First-principles data

With DFT (PBE), we obtain for CoPd2NiGe4 [Pm] (-1.5% biaxial strain in the (001) plane, other dimensions held) a calculated band gap of 0.00 eV. Calculations on HfTi<sub>7</sub>N<sub>8</sub> [P2/m] with r2SCAN meta-GGA yield a density of states within about 0.4 eV of the Fermi level of 0.406 states/eV per atom. With Stillinger-Weber (force field), we obtain for wurtzite cadmium telluride a volume of 34.0 Å³/atom. In experiments on CdTe (F-43m), the volume is 34.01 Å³/atom (diffraction). With DFT (PBE), we obtain for hexagonal gallium(III) nitride (under biaxial strain of -3% in the (11-20) plane) a strain normal to the (11-20) plane of 2.114 %. Calculations on Sc<sub>2</sub>Pt<sub>3</sub>Si<sub>2</sub> [Pbam] (under biaxial strain of +2.25% in the (010) plane) with r2SCAN meta-GGA yield a density of states within about 0.4 eV of the Fermi level of 0.251 states/eV per atom. Calculations on rutile-type silicon dioxide with DFT (PBEsol) yield a volume of 8.0 Å³/atom. Measurements on it find a volume of 7.79 Å³/atom (diffraction). With TPSS, we obtain for TaMo<sub>3</sub> [Pm-3n] a volume of 16.5 Å³/atom. Calculations on NiSi (nickel monosilicide) [F-43m] (pressure: 12 GPa) with DFT-LDA yield a density of states within about 0.2 eV of the Fermi level of 0.424 states/eV per atom and a mean Fermi velocity of 9.234 10⁵ m/s. Calculations on PbCdTe<sub>2</sub> [P3m1] (pressure: 0.5 GPa) with DFT-LDA yield an electron effective mass of 0.28 m_e. Calculations on LuH<sub>2</sub>Cl [P6/mmm] (same cell size and shape as YH<sub>2</sub>Cl) with DFT (PBEsol) yield a lowest optical phonon at the zone centre (negative if imaginary) of 46.27 cm⁻¹. Calculations on CoPt<sub>2</sub>NiV<sub>4</sub> [Pm] with SevenNet-0 (machine-learned potential) (remark: without LO-TO splitting) yield a highest zone-center phonon of 245 cm-1. With DFT (PBE), we obtain for HfZr<sub>3</sub>O<sub>8</sub> [Amm2] (under biaxial strain of -1% in the (001) plane) an energy relative to the unstrained cell of 4.358 meV/atom and a mean in-plane stress, positive in tension of -5.765 GPa. With DFT (PBE), we obtain for FeCo<sub>2</sub>Ni [C2/m] (+1.5% strain applied along the [010] axis) a volume of 11.2 Å³/atom. Calculations on TiSiN<sub>2</sub>O [Cc] with SevenNet-0+D3(BJ) (machine-learned potential) yield a bulk modulus of 86 GPa. With DFT (PBEsol), we obtain for cadmoindite (cadmium indium sulfide) a lowest optical phonon at the zone centre (negative if imaginary) of 46.35 cm⁻¹ and a birefringence (extraordinary less ordinary index) of 0.000. With DFT (PBEsol), we obtain for Cu<sub>2</sub>ScGaO<sub>4</sub> [P-3m1] (pressure: 3 GPa) a lowest optical phonon at the zone centre (negative if imaginary) of 40.34 cm⁻¹.